Computed values

crystal  symmetry  case  theory  cell volume per atom [Å³/atom]  lab value
InGa<sub>7</sub>Se<sub>7</sub>S  P3m1, #156  -  rev-vdW-DF2  25.1  -
Rb2LiAuH6  I4/mmm  +1% uniaxial strain along [100]  PET-OMat-S (machine-learned potential)  16.7  -
Y-Ni-Zn compound Y<sub>2</sub>NiZn  P4/mmm, #123  -  WC  19.9  -
GaAlNAs  P3m1, #156  -  OFR2  16.5  -
Pd<sub>2</sub>TeSe<sub>6</sub>  P-31m, #162  -  optB88-vdW  22.8  -
lanthanum tantalate (LaTaO<sub>4</sub>)  Pbca, #61  -  r²SCAN  13.9  volume 13.66 Å³/atom (diffraction)
Hf<sub>4</sub>ZrTiS<sub>2</sub>Se<sub>10</sub>  P1, #1  biaxially strained by +3% in the (001) plane  r²SCAN+D3(BJ)  25.3  -
Ti4CoIr8Al3  P4/mmm  at 8 GPa  r²SCAN  13.7  -
Ca<sub>3</sub>Ga<sub>3</sub>Si<sub>2</sub>SbO<sub>14</sub>  P321, #150  biaxially strained by +3% in the (0001) plane  HSE  12.9  -
BaSrIrZn6  #156  -  HSE  21.8  -
lead zinc tin sulfide Pb<sub>2</sub>ZnSnS<sub>4</sub>  R-3m, #166  -  GGA-PBEsol  22.5  -
LaY2ScP4  Imma  -  GGA-PBEsol  22.3  -
Ni-Au-Sn compound Ni<sub>2</sub>Au<sub>2</sub>Sn<sub>3</sub>  Amm2, #38  -  HSE  18.9  -
SrAg<sub>2</sub>SeTe  P3m1, #156  biaxially strained by +1.5% in the (10-10) plane  GGA-PBEsol  26.2  -
Ge<sub>3</sub>Si<sub>2</sub>C  P3m1, #156  pressurized to 2 GPa  GFN1-xTB (tight binding)  19.3  -
Ta3W4  I4/mmm  -  GGA-PBEsol  16.4  -